formula, symmetry, system, functional, remark, result, lab value
scandium orthoniobate, I-4m2, -, SevenNet-l3i5 (machine-learned potential), -, enthalpy of formation -2.98 eV per atom, -
2H-barium manganese trioxide, P63/mmc, pressure: 4.5 GPa, DFT (PBEsol), not the ground state, volumetric strain -4.389 %, -
cubic BAs, F-43m, -, GW (G₀W₀@PBE), -, calculated minimum vertical band gap 4.123 eV, "smallest direct gap 4.12 eV (zinc blende, 300 K, spectroscopic ellipsometry)"
GdPd3, Pm-3m, -0.8% (110) biaxial strain, DFT (r2SCAN), -, calculated band-gap energy 0.00 eV, -
anatase titanium(IV) oxide, -, -0.75% [001] uniaxial strain, GW (G₀W₀@PBEsol), -, calculated minimum vertical band gap 3.946 eV, "unstrained TiO2 (anatase, I41/amd): smallest direct gap 3.5 eV"
Ag4Al3O8V, R-3m, -, PBE+U, -, enthalpy of formation -2.04 eV per atom, -
HfN2W, P-6m2, -1% (10-10) biaxial strain, DFT (LDA), -, c 5.746 Å; mass per unit volume 15.55 g/cm³; mean nearest-neighbor separation 2.162 Å; smallest first-neighbour distance of hafnium 2.281 Å; largest Hf–ligand distance in the first coordination shell 2.293 Å; lattice strain Δd/d0 of the (10-10) planes 0.621 %, -
SnSi6C3, Cm, -, PET-OMAD-S (machine-learned potential), -, VRH shear modulus G 63.34 GPa; modulus of elasticity (Hill average) 162.5 GPa; Poisson's ratio from the Hill-averaged bulk and shear moduli 0.283; longitudinal sound velocity vl (polycrystalline) 7.313 km s⁻¹; aggregate shear-wave velocity VS 4.026 km s⁻¹; elastic Debye temperature θD 557.8 K, -
AlAs2Ga2Sb, Cm, "+2% (001) biaxial strain, out-of-plane dimension fixed", AM05, -, calculated minimum vertical band gap 0.336 eV, -
B2 NiGa, Pm-3m, -, DFT (r2SCAN), -, elastic tensor component C44 99.13 GPa; Poisson's ratio from the Hill-averaged bulk and shear moduli 0.373, -
Bi2Ge2Te5, R3m, +1.5% (0001) biaxial strain, DFT (LDA), -, mean atomic volume 30.8 Å^3/atom, -
half-Heusler MnNiSb, F-43m, -, WC, -, calculated band-gap energy 0.00 eV, "band gap 0 eV (C1_b half-Heusler, metallic, no gap)"